vdW-DF-cx gives c-In2O3 a volume of 13.2 Å³ per atom. Measurements on In2O3 (Ia-3) find a volume of 12.94 Å³/atom (diffraction).